First-principles data

With r2SCAN, we obtain for MgLu₃O in Pm3̄m, No. 221 a bulk modulus of 81 GPa.
With PBEsol, we obtain for CuAuGaBO₄ in I4̄, No. 82 a lowest optical phonon at the zone centre (negative if imaginary) of -78.12 cm⁻¹.
With AM05, we obtain for NiZrF₆ in Fm3̄m, No. 225 (biaxially strained by -1.5% in the (001) plane) a calculated band gap of 1.02 eV.
With r2SCAN, we obtain for Al₆BP₇ in R3m, No. 160 an energy of formation of -0.58 eV/atom.
Measurements on unstrained TiC (Fm-3m) find a volume of 10.13 Å³/atom (diffraction). With PET-MAD-S 1.6 (machine-learned potential), we obtain for rock-salt TiC (under uniaxial strain of +2% in the [111] direction) a volume of 10.4 Å³/atom.
Calculations on PtAu in R3̄m, No. 166 with r2SCAN+rVV10 yield a density of states within about 0.2 eV of the Fermi level of 0.527 states/eV per atom and a mean Fermi velocity of 7.055 10⁵ m/s.
In experiments on unstrained Li3Tl (Fm-3m), the volume is 18.55 Å³/atom (diffraction). Calculations on Li₃Tl in Fm3̄m, No. 225 (biaxially strained by +0.5% in the (111) plane) with HISS yield a volume of 18.8 Å³/atom.
With PET-MAD-S 1.6 (machine-learned potential), we obtain for Ag₂Al in Cmmm, No. 65 a lowest optical phonon at the zone centre (negative if imaginary) of 69.28 cm⁻¹.
Calculations on Ca₄Po₃Te in Pm3̄m, No. 221 ((001) biaxial strain, ε∥ = +3.6%, ε⊥ = 0) with PBEsol yield a lowest optical phonon at the zone centre (negative if imaginary) of 38.34 cm⁻¹, a mean electronic relative permittivity of 7.475 and a long-wavelength refractive index (mean over directions) of 2.734.
Calculations on CsCa₄P₂As in P4/mmm, No. 123 with PBEsol yield a volume of 33.9 Å³/atom.
Calculations on MgCdSn₂P₂As₂ in P1, No. 1 with LDA yield an energy of formation of -0.19 eV/atom.
Calculations on Cd2SeTe in P3m1 with PBEsol yield a bulk modulus of 46 GPa.
With r2SCAN, we obtain for BeCdZn₂Se₄ in Cm, No. 8 a static permittivity of 9.5.
Calculations on SiGeO₄ in Cc, No. 9 with r2SCAN (remark: doubtful: two programs disagree under PBEsol) yield a mean distance to the nearest neighbour of 1.638 Å.
With r2SCAN, we obtain for MgZn3TeSe3 in Pm a mean electron mass of 0.15 m_e.
With WC, we obtain for GaO in F4̄3m, No. 216 a volume of 14.0 Å³/atom.